Computed values

compound & space group & case & method & remark & result & measured \\
\hline
Mg$_3$HgS$_2$Se$_2$ & P3m1 & under biaxial strain of -2% in the (11$\bar{2}$0) plane & PBEsol & - & mean atomic volume 24.6 Å³/atom & - \\
SnSiGe$_2$ & P$\bar{4}$m2 & - & rVV10 & - & calculated band gap E$_g$ 0.00 eV & - \\
Co2PtNi2 & R3m & - & PBEsol & - & magnetic moment 0.97 μ_B/atom & - \\
willemite-II Si3N4 & I-43d & +3% biaxial strain in the (111) plane & BLYP & - & E(ε) − E(0) 30.26 meV/atom; average of the two in-plane principal stresses (tension taken as positive) 15.15 GPa & - \\
GeSiCSn & P3m1 & - & LAK & doubtful: it includes the strain energy of another functional's geometry & E$_{form}$ 0.44 eV per atom & - \\
M-YTaO4 & C2/c & - & PBE & doubtful: it includes the strain energy of another functional's geometry & E$_{form}$ -3.24 eV per atom & formation enthalpy = -2067 kJ/mol, or -3.571 eV/atom (powder, 298 K, oxide melt solution calorimetry) \\
rock-salt MgS & Fm$\bar{3}$m & - & PET-MAD-S 1.6 (machine-learned potential) & - & mean atomic volume 17.7 Å³/atom & volume = 17.61 Å³/atom (diffraction) \\
Ta$_2$Si & I4/mcm & under biaxial strain of +1.5% in the (100) plane & PBEsol & - & electronic DOS in a window of about ±0.2 eV centered on the Fermi energy 0.551 states/eV per atom; E(ε) − E(0) 7.386 meV/atom; average of the two in-plane principal stresses (tension taken as positive) 4.926 GPa & - \\
AlCuSiO$_4$ & I2$_1$2$_1$2$_1$ & at 3 GPa & PBEsol & doubtful & directionally averaged hole effective mass (harmonic mean) 5.419 mₑ & - \\
Cd2Bi & P6/mmm & - & PBE & without LO-TO splitting & highest optical phonon frequency at Γ 122 cm-1 & - \\
SnGaKO$_4$ & P6$_3$ & - & PBEsol & doubtful & directionally averaged hole effective mass (harmonic mean) 3.293 mₑ & - \\
ZnNiLa$_2$O$_6$ & R$\bar{3}$ & +1.5% [0001] uniaxial strain & LDA & - & calculated band gap E$_g$ 0.96 eV & - \\